Simulation summary

At the DFT-PBEsol level, ZnWN2 (P63/mmc) (-2.25% biaxial strain in the (10-10) plane) shows an energy relative to the unstrained structure of 19.89 meV/atom and an average of the two in-plane principal stresses (tension taken as positive) of -14.04 GPa.
At the PET-MAD-S 1.6 (machine-learned potential) level, Cu₂ZnGeSe₃Te (Cm, No. 8) shows a Debye temperature Θ_D from the average sound velocity of 250.9 K.
At the rVV10 level, 1T-VSe₂ (-1% axial strain in the [0001] direction) shows a min. optical phonon freq. at Γ (imag. as negative) of 136.1 cm⁻¹.
At the hybrid DFT (HSE06) level, Sr₂Cu₂InSi (P4mm, No. 99) (cell parameters taken from Sr₂Ir₂InSi) shows an electronic DOS in a window of about ±0.2 eV centered on the Fermi energy of 0.406 states/eV per atom.
At the DFT (r2SCAN) level, TiIrCu (I4mm, No. 107) (cell parameters taken from TiNiCu) shows a computed bandgap of 0.00 eV.
According to DFT (r2SCAN), Na₂LaScSeS₃ (Pm, No. 6) (cell parameters taken from Na₂YScSeS₃) has a mean nearest-neighbour (NN) spacing of 2.705 Å and a mean bond length between the La site and its 6 nearest neighbours of 2.831 Å.
According to hybrid DFT (HSE06), Tl2Cu6SeS3 (Cm) has a computed bandgap of 1.11 eV.
According to hybrid DFT (HSE06), K2BaMo2O8 (R-3m) (-2% uniaxial strain along [1-100]) has a computed minimum direct energy gap of 6.128 eV.
At the DFT (r2SCAN) level, Rh₃Si (P4/mmm, No. 123) (remark: doubtful) shows a formation energy from the elements of -0.42 eV per atom.
According to r²SCAN+D3(BJ), Ba₂CaCl₆ (P-62m, No. 189) (cell parameters taken from Ba₂SrCl₆) has a computed bandgap of 4.80 eV.
At the hybrid DFT (HSE06) level, Co₂GaGe (Fm-3m, No. 225) shows a single-crystal elastic constant C44 of 34.63 GPa, a largest single-site spin moment (m_max) of 1.096 μ_B, a Poisson's ratio from the Hill-averaged bulk and shear moduli of 0.371, a polycrystalline longitudinal sound velocity of 4.942 km/s, a polycrystalline shear wave velocity of 2.236 km/s and a Debye temperature Θ_D from the average sound velocity of 328.9 K.
According to DFT-PBEsol, TaAu (Pmma, No. 51) has a volume of 16.9 A^3/atom.
According to DFT-PBEsol, ordered In₀.₂Ga₀.₈Sb (R3m, No. 160) (+2.4% biaxial strain parallel to (0001)) has a computed bandgap of 0.00 eV.
According to hybrid DFT (HSE06), TiTa₂CN₂ (P-3m1, No. 164) has a formation energy from the elements of -1.18 eV per atom.
At the hybrid DFT (HSE06) level, RbNa₂H₂F (I4/mmm, No. 139) shows an average electron effective mass of 0.96 m_0.
According to DFT (LDA), Hf₂InC MAX phase (P6₃/mmc, No. 194) has a volume of 16.7 A^3/atom.
At the DFT (LDA) level, MoSi₄C₅ (P3m1, No. 156) shows a volume of 10.6 A^3/atom.
According to DFT (r2SCAN), CrRh₄ (I4/m, No. 87) (-1% axial strain in the [100] direction) has a magnetic moment per atom of 0.35 Bohr magnetons per atom.
At the HLE16 level, Na₃GaI₄ (I4/mmm, No. 139) shows a mean electronic dielectric constant ε_∞ of 3.338, an isotropically averaged refractive index n(λ → ∞) of 1.827 and a signed birefringence (n_ε − n_ω) of -0.091.
At the hybrid DFT (HSE06) level, CaCuTeF (P4/nmm) (+1.5% biaxial strain in the (001) plane) shows a computed minimum direct energy gap of 2.588 eV, an energy relative to the unstrained structure of 2.487 meV/atom and an average of the two in-plane principal stresses (tension taken as positive) of 1.359 GPa.
According to PET-MAD-S 1.6 (machine-learned potential), ordered AlAs₀.₆Sb₀.₄ (Imm2, No. 44) has a formation energy from the elements of -0.45 eV per atom.
At the GFN1-xTB (tight binding) level, V3C2N (Immm) (+0.5% biaxial strain in the (001) plane) shows a min. optical phonon freq. at Γ (imag. as negative) of 164.2 cm⁻¹.
At the WC level, Mn₂CoAl (F-43m, No. 216) (+3% biaxial strain in (110), no Poisson relaxation) shows a largest single-site spin moment (m_max) of 3.306 μ_B.
Experiment gives unstrained NbIr3 (Pm-3m) a volume of 14.75 Å³/atom (diffraction). At the SevenNet-l3i5 (machine-learned potential) level, L12 NbIr₃ (+0.75% biaxial strain parallel to (001)) shows a volume of 15.3 A^3/atom.
At the r²SCAN+SOC level, BaZnCu₂ (C2/m, No. 12) shows a computed bandgap of 0.00 eV.
According to DFT (LDA), CsICl6 (R-3m) has a min. optical phonon freq. at Γ (imag. as negative) of -34.79 cm⁻¹, a mean electronic dielectric constant ε_∞ of 4.919, an isotropically averaged refractive index n(λ → ∞) of 2.218 and a signed birefringence (n_ε − n_ω) of 0.220.
At the MACE-MPA-0 (machine-learned potential) level, Ba2Ta2Se2OF2 (I4/mmm) shows a single-crystal elastic constant C44 of 40.66 GPa, a Poisson's ratio from the Hill-averaged bulk and shear moduli of 0.310, a polycrystalline longitudinal sound velocity of 4.123 km/s, a polycrystalline shear wave velocity of 2.162 km/s and a Debye temperature Θ_D from the average sound velocity of 264.4 K.
According to r²SCAN+rVV10, Sc₄InAlN₆ (Amm2, No. 38) (remark: doubtful: it includes the strain energy of another functional's geometry) has a formation energy from the elements of -1.69 eV per atom.
According to SevenNet-l3i5 (machine-learned potential), Cs2AgBr (P4/mmm) has a compression modulus of 13 GPa.
At the PBEsol+DMFT level, Cr₂FeAl (Pmmm, No. 47) (-2.4% biaxial strain parallel to (001)) shows a maximum dynamically screened moment of a d shell in the paramagnetic state of 0.405 μ_B, a largest unscreened (instantaneous) d-shell local moment of 1.994 μ_B and a mass enhancement factor of 1.451.
At the DFT-PBEsol level, GeSi₆C (P3m1, No. 156) (cell parameters taken from SnSi₆C) shows a min. optical phonon freq. at Γ (imag. as negative) of 73.53 cm⁻¹.
According to PET-MAD-S 1.6 (machine-learned potential), CsRb₂BiF₆ (R3, No. 146) has a compression modulus of 22 GPa.